Sr3Hf2SnO9 (space group P4/mmm), [110]–[001] shear strain: +3.6%
functional: r2SCAN
effective mass of electrons: 0.43 m0

SnPtSSe3 (space group Pm)
functional: rev-vdW-DF2
a-axis lattice constant: 6.518 Å
cell parameter along the b axis: 3.782 Å
length of lattice vector c: 11.09 Å
mass per unit volume: 7.083 g cm⁻³
average distance from each atom to its closest neighbor: 2.519 Å
lattice angle β of the conventional cell: 91.20 deg

layered perovskite Sr2MoO4 (space group I4/mmm)
functional: SCAN
computed band gap: 0.00 eV
experiment: band gap 0 eV (a metal, no gap)

TaNbO4 (space group P21/c)
functional: PBEsol
DOS within ~0.4 eV of EF: 0.438 states/eV per atom

HgBiS2 (space group P3m1)
functional: r2SCAN+rVV10
computed band gap: 0.00 eV

Ti3Co3Ge2Si (space group P-6), -1% equibiaxial strain in (0001)
functional: revPBE
computed band gap: 0.00 eV

TaNb4N5 (space group Cm), under uniaxial strain of -3% in the [001] direction
functional: PBE
computed band gap: 0.00 eV

Mg3P2 (space group Pn-3m)
functional: GW (G0W0@PBE)
computed band gap: 1.71 eV
experiment: Mg3P2 (Ia-3): band gap 1.6 eV (approximate value)

Ta2NbCrN4 (space group P3m1), -1.5% equibiaxial strain in (11-20)
functional: PBE
a-axis lattice constant: 3.129 Å
length of lattice vector c: 11.42 Å
mass per unit volume: 9.495 g cm⁻³
average distance from each atom to its closest neighbor: 1.943 Å
minimum first-shell coordination distance d_min of Cr: 1.858 Å
longest Cr–neighbour distance in the first coordination sphere: 1.933 Å

Nb5Pt3Si8 (space group Pm)
functional: r2SCAN
mass per unit volume: 8.725 g cm⁻³
average distance from each atom to its closest neighbor: 2.487 Å
a-axis lattice constant: 6.571 Å
cell parameter along the b axis: 3.560 Å
length of lattice vector c: 10.40 Å
lattice angle β of the conventional cell: 94.40 deg

Ta2O5 (space group Pbam)
functional: PBE
enthalpy of formation: -2.78 eV atom⁻¹
experiment: Ta2O5 (β, orthorhombic): formation enthalpy -3.0313 eV/atom

Hg4TeSe3 (space group P-43m), +3% equibiaxial strain in (001)
functional: PBEsol
strain energy: 5.700 meV atom⁻¹
average in-plane stress (tensile positive): 1.047 GPa

Pt2Co3AgAl6 (space group P-3m1)
functional: PBEsol
DOS within ~0.4 eV of EF: 0.511 states/eV per atom
DOS spin polarization near EF: -4.84 %
maximum spin magnetic moment on a single atom: 0.896 Bohr magnetons

PbCa3O4 (space group C2/m)
functional: PBE+D3(BJ)
remark: doubtful
directionally averaged hole effective mass (harmonic mean): 4.735 m0

CoFe (space group Pm-3m)
functional: PBEsol
remark: without LO-TO splitting
highest phonon wavenumber at q = 0 (without LO–TO splitting): 249 1/cm

TaNbN2 (space group P-6m2)
functional: rSCAN
remark: doubtful: it includes the strain energy of another functional's geometry
enthalpy of formation: -1.36 eV atom⁻¹

CaMn2Sb2 (space group P-3m1), -2.4% equibiaxial strain in (0001)
functional: PET-OMat-S (machine-learned potential)
volume: 25.7 Å³/atom

BaSrZr2O6 (space group Amm2), -0.5% equibiaxial strain in (001)
functional: PBEsol
strain energy: 0.806 meV atom⁻¹
average in-plane stress (tensile positive): -1.561 GPa

BiSb3S6 (space group R3m)
functional: revPBE+D3
computed band gap: 0.29 eV

Cs2LiPb3I9 (space group P-3m1)
functional: PBE
directionally averaged hole effective mass (harmonic mean): 0.171 m0

TaTi3Si4 (space group Pmmm), +1.5% equibiaxial strain in (001)
functional: r2SCAN
volume: 15.0 Å³/atom

beta-Sc
functional: r2SCAN
volume: 25.1 Å³/atom
experiment: Sc (P63/mmc): volume 25.00 Å³/atom (diffraction)

TiMoTe4, sheet
functional: PBEsol
DOS within ~0.2 eV of EF: 0.681 states/eV per atom

stishovite (SiO2) (space group P42/mnm), +0.75% shear strain between [110] and [001]
functional: PBEsol
remark: doubtful: differences from other cells or methods may come from unequal k-meshes, smearings or other settings
ε(0): 10.6
experiment: unstrained SiO2 (phase not stated): static permittivity 3.9